CrNbF6 (I4/mmm, no. 139), +1.5% (001) biaxial strain by PBE+U => largest spin moment on one atom 3.612 μB, energy relative to the unstrained cell 5.265 meV/atom, mean in-plane stress, positive in tension 3.082 GPa
LaBiFe2O6 (R3), -1% biaxial strain in the (0001) plane by DFT-PBE => largest spin moment on one atom 3.682 μB, energy relative to the unstrained cell 2.527 meV/atom, mean in-plane stress, positive in tension -3.025 GPa
CdCl2-type CoCl2 by DFT (r2SCAN) => largest spin moment on one atom 2.618 μB [measured: ordered moment 3.1 μB (rhombohedral, for Co, neutron diffraction)]
CoCuRh4O8 (F-43m, no. 216) by DFT-PBEsol => largest spin moment on one atom 2.292 μB
K2CuV2O7 (P-421m, no. 113) by PBE+U => largest spin moment on one atom 0.570 μB
Ni4PbO8 (R-3m) by DFT (r2SCAN) => largest spin moment on one atom 1.390 μB
SrMnCO2 (Pmmm) by HSEsol => largest spin moment on one atom 2.913 μB
AgTlVO4 (Pnma, no. 62) by PBE+U => largest spin moment on one atom 0.000 μB
Fe6MoO12 (P1) by PBE+U => largest spin moment on one atom 4.280 μB
Li2Ti2VO7 (P21/m) by DFT (r2SCAN) => largest spin moment on one atom 1.000 μB
CdMnSeTe (Cm, no. 8) by DFT-PBEsol => largest spin moment on one atom 4.311 μB
NiVSbO6 (Cc, no. 9) by RPBE (remark: not the ground state) => largest spin moment on one atom 1.510 μB
wolframite NiWO4, collinear AFM, moments changing sign from one (001) plane to the next by DFT-PBE => largest spin moment on one atom 1.524 μB, energy relative to the ferromagnetic start -13.45 meV per Ni atom [measured: NiWO4 (P2/c): ordered moment 2.25 μB (for Ni, by neutron diffraction, on a single crystal)]
Tl2MnCrF7 (Imma, no. 74) by DFT (r2SCAN) => largest spin moment on one atom 4.620 μB
HfCo4As2 (Pmn21, no. 31) by DFT-PBE => largest spin moment on one atom 0.880 μB
Sr2GeReO6 (P-3m1, no. 164) by DFT-PBEsol (remark: not the ground state; doubtful) => largest spin moment on one atom 1.214 μB
MnZnS2 (Cm, no. 8), +1.5% (010) biaxial strain by PW91 => largest spin moment on one atom 4.337 μB
GdY2O4Cl (P4/mmm, no. 123), under an applied pressure of 3 GPa by DFT-PBE => largest spin moment on one atom 6.765 μB
Fe2Se3O9 (P63/m) by DFT (r2SCAN) (remark: not the ground state) => largest spin moment on one atom 4.116 μB
Zr2TiCr12Fe (P-6m2, no. 187) by DFT-PBE => largest spin moment on one atom 0.180 μB
Bi2RuAlO6 (Fm-3m, no. 225) by PW91 (remark: doubtful) => largest spin moment on one atom 0.457 μB
MnCoCr4O8 (F-43m, no. 216) by DFT (r2SCAN) => largest spin moment on one atom 4.420 μB
RuAg (P4/mmm, no. 123) by DFT-PBE (remark: doubtful) => largest spin moment on one atom 0.212 μB
EuCo2Si2 (I4/mmm, no. 139), -1% (001) biaxial strain by LDA (VWN) => largest spin moment on one atom 6.534 μB
Mn2SSe (P4mm, no. 99), +1% (001) biaxial strain by DFT (LDA) => largest spin moment on one atom 3.702 μB
Rb2MnNiF8 (P21/c, no. 14) by PBE+U => largest spin moment on one atom 3.090 μB
La2ScFeO6 (R-3, no. 148), under an applied pressure of 5 GPa by mBJ => largest spin moment on one atom 0.898 μB
MnFe2Al (I4/mmm, no. 139), +0.75% (100) biaxial strain by DFT (LDA) => largest spin moment on one atom 2.055 μB
CrNbS2O10 (P4, no. 75) by DFT-PBEsol => largest spin moment on one atom 2.345 μB
rhombohedral CrCl3 (R-3, no. 148), -0.75% uniaxial deformation along [11-20] by rVV10 => largest spin moment on one atom 2.634 μB, energy relative to the unstrained cell 0.247 meV/atom, uniaxial stress, positive in tension -0.474 GPa [measured: CrCl3 (R-3): ordered moment 2.86 μB (for Cr, at 5.5 K, by neutron diffraction, on a single crystal)]
RbFeF4 (P4/mmm, no. 123), +3% (001) biaxial strain by hybrid DFT (HSE06) => largest spin moment on one atom 4.324 μB
YZn3CoO6 (R3m, no. 160) by PBE+U => largest spin moment on one atom 1.980 μB